Computed values

CdMn2ZnSe4 (Pm) (+1.5% biaxial strain in the (100) plane) was studied in GGA-PBE, where its largest spin moment on one atom equals 4.112 μB, its energy relative to the unstrained cell equals 2.998 meV/atom and its mean in-plane stress, positive in tension equals 1.292 GPa.

Experimentally, MnTe (NiAs type, P63/mmc) at ambient pressure has an ordered moment of 5 μB (for Mn). Within GGA-PBEsol, MnTe (I-4m2) (at 3 GPa) is found to have a largest spin moment on one atom of 3.915 μB.

lanthanum iron aluminum oxide (La$_2$FeAlO$_6$) (C2/m) was studied in RPBE, where its largest spin moment on one atom equals 4.042 μB.

La11Co4Ge6 (C2/m) was studied in GGA-PBE, where its largest spin moment on one atom equals 0.970 μB.

As measured, SrMnO3 (Pm-3m) has an ordered moment of 2.6 μB (cubic perovskite, for Mn). cubic SrMnO$_3$ was studied in HSE (remark: not the ground state), where its largest spin moment on one atom equals 2.757 μB.

Within GGA-PBEsol, a 2D sheet of cobalt bromide (CoBr$_2$) is found to have a largest spin moment on one atom of 2.382 μB.

Within GGA-PBE, TaW2ReSe8 (Pmm2) (-0.8% uniaxial strain along [001]) (remark: doubtful) is found to have a largest spin moment on one atom of 0.000 μB.

Within PBE+U, the Li-Eu-Ir compound LiEuIr (Pnma) is found to have a largest spin moment on one atom of 6.700 μB.

strontium ruthenium iron oxide (Sr$_3$RuFeO$_6$) (R-3c) was studied in PBE+U, where its largest spin moment on one atom equals 3.850 μB.

calcium iron titanium oxide (CaFe$_2$TiO$_6$) (R3) was studied in TPSS, where its largest spin moment on one atom equals 3.715 μB.

Within PBE+U, europium copper carbide (EuCuC$_4$) (I4/mmm) is found to have a largest spin moment on one atom of 6.800 μB.

Experimentally, NaMnO2 (P-1) has an ordered moment of 2.92 μB (for Mn, neutron powder diffraction). Within r²SCAN, sodium manganese oxide (NaMnO$_2$) (P-1) is found to have a largest spin moment on one atom of 3.631 μB.

A sheet of MnBi2S4 was studied in r²SCAN, where its largest spin moment on one atom equals 4.338 μB.

Within PBEsol+U, cadmium cobalt fluoride (CdCoF$_4$) (Cmmm) (FM state) is found to have a largest spin moment on one atom of 2.806 μB.

Measurements on NaVO2 (C2/m) find an ordered moment of 0.98 μB (powder, for V). Within LDA+U, NaVO2 (C2/m) is found to have a largest spin moment on one atom of 1.765 μB.

Within r²SCAN, rubidium cobalt nickel fluoride (RbCoNiF$_6$) (Imma) is found to have a largest spin moment on one atom of 3.170 μB.

Within PBE+U, barium indium vanadium oxide (BaIn$_2$V$_4$O$_{12}$) (I-4) is found to have a largest spin moment on one atom of 0.000 μB.

When MnS (α, Fm-3m) is measured, the ordered moment is 5 μB (for Mn, 4.2 K). manganese sulfide (MnS) (P6$_3$/mmc) was studied in r²SCAN, where its largest spin moment on one atom equals 4.153 μB.

Within PBE+U, WCrO4 (Cmmm) is found to have a largest spin moment on one atom of 2.990 μB.

La3VO6 (Cmc21) was studied in r²SCAN, where its largest spin moment on one atom equals 1.780 μB.

vanadium tin sulfide (VSnS$_4$) (P3m1) ((0001) biaxial strain, ε$_∥$ = +1%, ε$_⊥$ = 0) was studied in PBE+D3(BJ), where its largest spin moment on one atom equals 1.126 μB, its energy relative to the unstrained cell equals 1.813 meV/atom and its mean in-plane stress, positive in tension equals 1.587 GPa.

zinc titanium manganese oxide (Zn$_2$TiMnO$_6$) (P4/mmm) (lattice fixed to that of Cd$_2$TiMnO$_6$) was studied in GGA-PBE, where its largest spin moment on one atom equals 2.646 μB.

rhombohedral strontium lanthanum ruthenium oxide Sr2LaRuO6 (R-3, no. 148) was studied in PBE0@PBE, where its largest spin moment on one atom equals 2.021 μB.

Within PBE+U, lithium vanadium oxide (Li$_2$VO$_3$) (Cc) (↑↓↑↓ spin stacking of (001) planes) is found to have a largest spin moment on one atom of 0.972 μB.

Within TPSS, hafnium vanadium titanium oxide (HfVTi$_2$O$_8$) (Cmmm) is found to have a largest spin moment on one atom of 0.047 μB.

Within rev-vdW-DF2, Ru3HgC (Pm-3m) (-3% uniaxial strain along [110]) (remark: doubtful) is found to have a largest spin moment on one atom of 0.000 μB, an energy relative to the unstrained cell of 10.89 meV/atom and a uniaxial stress, positive in tension of -8.689 GPa.

Within GGA-PBE, niobium titanium oxide (NbTi$_3$O$_8$) (C222) (+1% isotropic strain within the (001) plane) is found to have a largest spin moment on one atom of 0.122 μB, an energy relative to the unstrained cell of 1.310 meV/atom and a mean in-plane stress, positive in tension of 1.834 GPa.

MoVSeTe$_3$ (P3m1) was studied in LDA, where its largest spin moment on one atom equals 0.592 μB.

Within SCAN, CrAlO$_2$Cl$_2$ (Pmm2) (uniaxial strain ε = +1.5% along [010]) is found to have a largest spin moment on one atom of 2.730 μB.

lanthanum titanium bismuth oxide (La$_2$TiBiO$_6$) (R3) (4 GPa) was studied in r²SCAN, where its largest spin moment on one atom equals 0.102 μB.

Within PBE+U, chromium osmium oxide (CrOsO$_5$) (C2/c) is found to have a largest spin moment on one atom of 1.980 μB.

Bi2FeAlO6 (R3) (+2% uniaxial strain along [0001]) was studied in GGA-PBE, where its largest spin moment on one atom equals 3.711 μB, its energy relative to the unstrained cell equals 1.830 meV/atom and its uniaxial stress, positive in tension equals 2.736 GPa.